Computed values

## BaCu2GeS4 (P3121), at 1 GPa
r2SCAN results
a-axis length: 6.194 Å
lattice parameter c: 15.39 Å
volumetric mass density: 4.533 g cm⁻³
average nearest-neighbor distance: 2.366 Å
shortest Ba nearest-neighbour distance: 3.141 Å
longest Ba–X distance (X = first-shell neighbor): 3.978 Å
expt.: BaCu2GeS4 (P3121) at ambient pressure: a = 6.209 Å (single crystal, 296 K, single-crystal X-ray diffraction); BaCu2GeS4 (trigonal) at ambient pressure: density 4.32 g/cm³ (experimental density)

## Cs2BaCaZnSe4 (Cm), +3% biaxial strain in (010), no Poisson relaxation
BEEF-vdW results
calculated VBM–CBM gap: 1.49 eV

## HfCoP (P-62m)
LDA results
average DOS within approximately ±0.2 eV of the Fermi level: 0.585 states/eV per atom

## BeMg3SeTe3 (Cm)
r2SCAN results
mean high-frequency relative permittivity: 5.301
n∞ (orientational average): 2.302